compound; symmetry; method; result; expt.
C1 N1 Ta2 V2; P3m1, no. 156; r2SCAN+SOC; mean density of states in a window of roughly ±0.2 eV centred on E_F 0.423 states/eV per atom; -
Ba1 In1 Rh2; R3̄m, no. 166; LDA; "mean density of states in a window of roughly ±0.2 eV centred on E_F 0.756 states/eV per atom; avg. Fermi velocity v_F 3.565 10⁵ m/s"; -
Hg1 La1 Y1 Zn1; F4̄3m, no. 216; MS2; "mean density of states in a window of roughly ±0.2 eV centred on E_F 1.252 states/eV per atom; avg. Fermi velocity v_F 2.394 10⁵ m/s"; -
Al; Fm3̄m, no. 225; LDA; "mean density of states in a window of roughly ±0.2 eV centred on E_F 0.380 states/eV per atom; avg. Fermi velocity v_F 14.97 10⁵ m/s; polarization-averaged intraband plasma energy 12.53 eV; ρ_0λ averaged over transport directions 4.970 10⁻¹⁶ Ω m²"; plasma energy = 15 eV, product of resistivity and mean free path = 7.6 10⁻¹⁶ Ω m² (single crystal, by Fuchs' model, residual resistivity against thickness)